According to r²SCAN+rVV10, HgGaPaCl6 (P-31c) has a volume of 34.2 Å³ per atom.

According to r2SCAN, Y2PtAg (Pmc21) has a volume of 23.2 Å³ per atom.

According to r2SCAN, EuAl2Si2O8 (P-3) has a volume of 13.7 Å³ per atom.

At the r²SCAN+rVV10 level, SnSbP (C2/m) shows a volume of 25.9 Å³ per atom.

At the r²SCAN+rVV10 level, NaTlGe2Cl6 (C2/c) shows a volume of 28.1 Å³ per atom.

According to r2SCAN, hexagonal close-packed Os has a volume of 14.0 Å³ per atom. In experiments on it, the volume is 13.98 Å³/atom (diffraction).

At the r²SCAN+rVV10 level, KCuHg2Br6 (P1) shows a volume of 31.8 Å³ per atom.

At the r2SCAN level, ordered Sr0.5Ca0.5H2 (Pnma) shows a volume of 13.3 Å³ per atom.

At the r²SCAN+rVV10 level, UHBrCl (R3m) shows a volume of 22.7 Å³ per atom.

According to r²SCAN+rVV10, CuAlBr2Cl2 (C2) has a volume of 25.7 Å³ per atom.

According to r2SCAN, NbMnAl (Imma) has a volume of 15.3 Å³ per atom.

At the r2SCAN level, LaPd4In6 (P-6m2) shows a volume of 20.9 Å³ per atom.